- γ-GaSe, 2D sheet, 1 monolayer: HSE06@PBE computed bandgap 2.86 eV [measured: GaSe (R3m): band gap = 2.3 eV (film, doped, 3 layers, 77 K, Scanning tunnelling spectroscopy)]
- PdAgCuIn (space group P3m1): PBE computed bandgap 0.00 eV
- WSSe (space group P-3m1): LDA (VWN) computed bandgap 0.65 eV [measured: WSSe (P3m1): optical gap = 1.84 eV (film, 1 layer, photoluminescence band centre)]
- Ti3TaAl8 (space group Cm): PBE computed bandgap 0.00 eV
- beta-MgCl2 (space group P-3m1), sheet, 3 layers: r2SCAN+D3(BJ) computed bandgap 6.65 eV [measured: bulk MgCl2 (R-3m): band gap = 7.5 eV (estimated from Cl K X-ray emission and absorption spectra)]
- NaTl-type LiZn(111) slab, 17.8-Å-thick slab: WC computed bandgap 0.00 eV
- Mg5ZnO6, (100) surface slab, roughly 13 Å in thickness, outermost Mg sites occupied by Sn: WC computed bandgap 1.70 eV
- MoSe2, 2D sheet: PBE computed bandgap 1.45 eV
- MoSeTe (space group P63mc): r2SCAN+rVV10 computed bandgap 0.80 eV
- B3N2P (space group Imm2), (100) surface, 6.9 Å film: HSE06@PBE computed bandgap 2.58 eV
- MoGeSi(110) slab (space group I4mm), 11.6-Å-thick slab: r2SCAN computed bandgap 0.00 eV
- Hf5CN4 (space group I4/m): PBE computed bandgap 0.00 eV
- Pd6ZnHg (space group P-6m2): MS2 computed bandgap 0.00 eV
- epsilon-Cu3Sn(100) slab (space group Pmmn), 6.4-Å-thick slab: r2SCAN computed bandgap 0.00 eV [measured: bulk Cu3Sn (phase not stated): band gap = 0 eV (a metal, no gap)]
- CaCu5 (space group P6/mmm): r2SCAN computed bandgap 0.00 eV
- Mg2TiGeO6 (space group R3): HSEsol computed bandgap 4.89 eV
- Cd2PCl(11-20) slab (space group P3m1), 8.6-Å-thick slab: PBEsol computed bandgap 0.89 eV
- ReMo2O9 (space group P-3m1): PBEsol computed bandgap 0.00 eV
- Cd2ZnS2Se(010) slab (space group Imm2), 6.2-Å-thick slab: HSE06@PBE computed bandgap 2.39 eV
- AlInN2 (space group P-4m2): GW (G0W0@PBE) computed bandgap 1.98 eV [measured: Al0.5In0.5N (alloy, wurtzite, P63mc): optical gap = 2.56 eV (film, sputtered on sapphire, degenerate n-type 10^20-10^21 cm-3, Burstein-Moss shifted)]
- PbFCl-type SrFI, 2D sheet, 1 monolayer: PBE+D3(BJ) computed bandgap 4.61 eV
- AlGa3Sb4 (space group P-43m): revPBE computed bandgap 0.00 eV
- Pb3Sn2S2Te3 (space group C2): LDA computed bandgap 0.00 eV
- PtNiZn2(110) slab (space group Pmmm), 10.7-Å-thick slab: r2SCAN computed bandgap 0.00 eV